Formula & Symmetry & System & Theory & Remark & Calculated bandgap [eV] & measured \\
\hline
O3Br & - & sheet & revPBE+D3(BJ) & - & 0.74 & - \\
wurtzite aluminium arsenide & - & - & PBEsol & doubtful: the k-points may have missed a band edge, or a crossing of bands & 1.64 & AlAs (cubic, F-43m): band gap 2.16 eV (indirect) \\
platinum disulphide & - & freestanding sheet, in the PtSe$_{2}$ lattice & HSE06 & - & 2.22 & - \\
ZrTa$_{2}$C$_{3}$ & P$\bar{3}$m1 & (0001)-plane biaxial strain: +1.2% & r2SCAN & - & 0.00 & - \\
VPtNi & Imm2 & +2% strain along [100], no Poisson relaxation & SCAN & - & 0.00 & - \\
ordered AlP$_{0.25}$As$_{0.75}$ & I$\bar{4}$2m & - & HSE06@PBE & - & 2.05 & - \\
Ti2PtPdSi4 & Pm & +1% uniaxial strain along [010] & PBE & - & 0.00 & - \\
NiCu2Al & P2/m & +3.6% biaxial strain in the (010) plane & optB88-vdW & - & 0.00 & - \\
ZnPtO$_{3}$ & Cmcm & under 4 GPa pressure & PBE & - & 1.10 & - \\
GaAlO$_{3}$ & Cm & uniaxial strain ε = +4.5% along [100] & PBE0@PBE & - & 5.39 & GaAlO3 (alloy, R-3c): band gap 6.45 eV (film, XPS energy-loss onset) \\
Fe$_{3}$AlB & Pm$\bar{3}$m & - & PBE & - & 0.00 & - \\
CuAl2 & I4/mmm & +2.4% biaxial strain in the (001) plane, other dimensions held & r2SCAN & - & 0.00 & unstrained CuAl2 (CuAl2 type, I4/mcm): band gap 0 eV (a metal, no gap) \\
PdZnAl & F$\bar{4}$3m & - & PBEsol & - & 0.00 & - \\
potassium tetrachloridoferrate(III) & P2$_{1}$/c & FM spin arrangement & PBE0 & - & 4.32 & - \\
zircon-type scandium(III) phosphate & I4$_{1}$/amd & uniaxial strain ε = +0.75% along [110] & PBEsol & - & 4.66 & unstrained ScPO4 (I41/amd): optical gap 7.0 eV (single crystal, excitonic) \\
Cd$_{6}$Se$_{5}$Te & R3 & +3% strain along [0001], no Poisson relaxation & r2SCAN+D3(BJ) & - & 0.95 & - \\
GaHfN$_{2}$F & P$\bar{6}$m2 & - & GW (G0W0 from PBE) & - & 2.44 & - \\
ZnSiN2 & R3m & - & vdW-DF-cx & - & 0.71 & - \\
CdMnTe$_{2}$ & R$\bar{3}$m & - & RPBE & - & 0.00 & CdMnTe2 (alloy, F-43m): band gap 2.2 eV (293 K, optical absorption edge) \\
Si8C7Ge & Pm & +2% biaxial strain in the (100) plane & PBEsol & - & 0.00 & - \\
GeSiN$_{2}$O & P2$_{1}$ & (010)-plane biaxial strain: +1.5% & PBE+D3 & - & 3.64 & - \\
Cd$_{5}$MnS$_{5}$Se & P3m1 & under 0.5 GPa pressure & PBEsol0 & - & 2.17 & - \\
HgGeS2 & - & sheet, on the lattice of HgGeSe2 & HSE06 & - & 1.10 & - \\
ordered GeS$_{0.25}$Se$_{0.25}$Te$_{0.5}$ & Pm & shear strain of +2.25% between the [100] and [010] directions & GLLB-SC & - & 0.57 & - \\
δ′-LiAl$_{3}$ & - & - & PBEsol & - & 0.00 & - \\
In3GaSe3S & P3m1 & - & r2SCAN+D3(BJ) & - & 0.96 & - \\
iron diselenide & P6$_{3}$/mmc & - & HSE06 & - & 0.00 & FeSe2 (Pnnm): band gap 0.9 eV \\
Cs2ZrBr3I3 & R3m & +3% biaxial strain in the (0001) plane, other dimensions held & TPSS & - & 2.26 & - \\
GeZrO$_{4}$ & R$\bar{3}$m & in the HfZrO$_{4}$ lattice & PBE & - & 1.26 & - \\
Na$_{2}$VNbO$_{6}$ & Fm$\bar{3}$m & - & LDA & - & 0.52 & - \\
ScGa$_{3}$O$_{6}$ & Cm & - & PBEsol & - & 2.75 & - \\
VBrCl & Cm & - & PBE0 & - & 4.76 & - \\